DFT results

1. praseodymium oxysulphide (P-3m1, no. 164), temperature: 300: Boltzmann equation in r2SCAN+rVV10 average lattice thermal conductivity at 300 K (r2SCAN+rVV10) 15.9 W/m-K, lattice thermal conductivity along the least conductive direction at 300 K (BTE, r2SCAN) 12.25 W/m-K, ratio of maximum to minimum directional lattice thermal conductivity at 300 K from the Boltzmann transport equation with the r2SCAN functional 1.45, average phonon linewidth-to-frequency ratio at 300 K from the Boltzmann transport equation with r2SCAN 1.00 %, fraction of the phonon thermal conductivity carried by interband tunneling at 300 K (r2SCAN BTE) 0.00 %
2. Y4Sb3Te5 (P-42m): r2SCAN+rVV10 bulk elastic modulus 67 GPa
3. Y4C3 (I-43d): r²SCAN magnetization M 0.0 μB/atom
4. Zr3Y4O12 (P-1, no. 2), (1-20)-oriented surface: r²SCAN specific surface energy 1.1 J/m2
5. ZnLiNaTe2 (P3m1, no. 156): TASK theoretical difference between the minimum direct gap and the fundamental gap with the TASK functional 0.00 eV
6. Mg4Sb2Te (R-3m, no. 166), temperature: 300, bands: hse06, carriers: electrons, doping: 19: perturbation theory (r2SCAN) high-frequency dielectric constant ε_∞ used in the AMSET calculation 10.0
7. MgSr3BaRbSbTe4 (P4/nmm, no. 129): r²SCAN bulk elastic modulus 26 GPa
8. SrNiH3 (P63/mmc): r²SCAN shear modulus G 46 GPa, elastic modulus (E) 115 GPa
9. Be2Ge5N8 (Pmn21): r²SCAN ρ_calc 5.22 g/cm³, signed distance to the hull of all other phases (positive above) 69 meV per atom, cohesive energy 4.77 eV atom⁻¹
10. Na3(CN2)(N3) (Pm-3m): r²SCAN static dielectric constant 6
11. AuCdCuSiTe4 (I-4, no. 82): HSE06+D3 formation energy -0.2 eV atom⁻¹
12. TaAsS (Immm, no. 71), (001)-oriented surface: r2SCAN+rVV10 specific surface energy 0.4 J/m2
13. V3Hf4C3Cl8 (P-3m1, no. 164): r²SCAN magnetization M 0.0 μB/atom
14. K2AgAu2 (Immm): PBEsol average volume per atom 27 A^3/atom
15. MgGa2SnN4 (I-42m), (112) surface, another cut: r²SCAN (remark: may be polar) specific surface energy 2.4 J/m2
16. ZnLa2O4 (Pnma, no. 62): r2SCAN with independent particles and HSE06's gap, where absorption reaches 1 per μm (remark: by direct transitions alone, 0.23 eV above the indirect gap) optical absorption edge taken at α = 1 μm⁻¹ 4.60 eV
17. Co3TbB2 (P6/mmm, no. 191): r2SCAN+rVV10 transport spin polarization (negative if minority spins dominate) 0.00 %, root-mean-square Fermi speed ⟨v_F²⟩^(1/2) 3.39 10⁵ m/s, smallest principal value of the plasma frequency tensor 2.01 eV, ρ × λ 19.6 10⁻¹⁶ Ω m², product of bulk resistivity and mean free path along the most favourable axis 9.5 10⁻¹⁶ Ω m², (ρλ)_max (worst axis) 42.3 10⁻¹⁶ Ω m²
18. MgV2S4 (Pnnm): r²SCAN formation energy -1.3 eV atom⁻¹
19. ZnMoN2 (P63mc): the Bethe-Salpeter equation for an X-ray absorption spectrum (on r2SCAN's bands) (remark: at one of N's 2 sites) σ_abs at the first N K-edge XAS peak (BSE) 3.23 Mb
20. ordered BeGeAs1.5P0.5 (C2, no. 5): r²SCAN formation energy -0.3 eV atom⁻¹
21. Se9Te3 (R3, no. 146), (21-31)-oriented surface: r2SCAN+rVV10 specific surface energy 0.3 J/m2
22. zircon-type tantalum orthoborate, temperature: 300: r²SCAN κ_ph ∥ c (300 K, BTE, r2SCAN) 51.82 W/m-K
23. CoMgGe (P4/nmm, no. 129): r²SCAN resistivity ρ at 300 K 17 μΩ-cm
24. RuTiSi4 (F222, no. 22): r²SCAN average volume per atom 13 A^3/atom
25. BePd2S3 (I-4m2): HSE06 theoretical energy gap 1.8 eV
26. V8O15F (Pmm2, no. 25): r2SCAN+U largest atomic magnetic moment 1.21 Bohr magnetons, μ_0M_s 0.44 T, unsigned degree of spin polarisation at E_F 100 %, ferromagnetic stabilization energy relative to the lowest competing magnetic order 14 meV per magnetic atom
27. Ti2Li3O5 (C2/m, no. 12): r2SCAN+U formation energy -2.8 eV atom⁻¹
28. Mg3As2 (Ia-3), temperature: 300: Boltzmann equation in PET-MAD, on a structure that the potential relaxed and DFT didn't wave-like tunneling fraction of κ_L at 300 K from the Boltzmann transport equation with a machine learning potential 8.97 %, four-phonon scattering rate normalized to the total rate for heat-carrying phonons at 300 K (BTE with MLP force constants) 4.4 %, phonon MFP at 50% of cumulative κ_L at 300 K from the Boltzmann transport equation with an MLIP 83.2 nm, a-axis lattice thermal conductivity at 300 K (BTE, machine-learned potential) 4.81 W/m-K, BTE-calculated LTC along the b axis at 300 K using a machine-learning force field (MLFF) 4.81 W/m-K, MLIP-based BTE lattice thermal conductivity along c at 300 K 4.81 W/m-K
29. IrZrSb (F-43m, no. 216), temperature: 300: Boltzmann equation in PET-OMAD, on a structure that the potential relaxed and DFT didn't average lattice thermal conductivity at 300 K from the Boltzmann transport equation with a machine-learned potential 14.73 W/m-K, BTE-calculated κ_latt in the direction of easiest heat flow at 300 K (ML interatomic potential) 14.73 W/m-K, phonon thermal conductivity κ_ph in the direction where it is lowest, from the Boltzmann equation with an ML potential at 300 K 14.73 W/m-K, κ_ph anisotropy ratio (max/min, 300 K, MLFF + BTE) 1.00, average isotopically pure lattice thermal conductivity at 300 K (BTE, machine-learning potential) 15.01 W/m-K, MLIP-BTE average phonon linewidth normalized by frequency at 300 K 0.45 % [observed: thermal conductivity 9.3 W/(m K) (polycrystal, 97% dense, 300 K, laser flash)]
30. Zr5N4 (P-3m1, no. 164): r2SCAN+D4 magnetization M 0.0 μB/atom
31. Ag7Y2O2IBr7Cl (I4mm, no. 107): r²SCAN ρ_calc 6.00 g/cm³, signed distance to the hull of all other phases (positive above) 44 meV per atom, cohesive energy 3.56 eV atom⁻¹
32. BeZrSi (P63/mmc, no. 194), (11-24)-oriented surface: r²SCAN work function φ 4.2 eV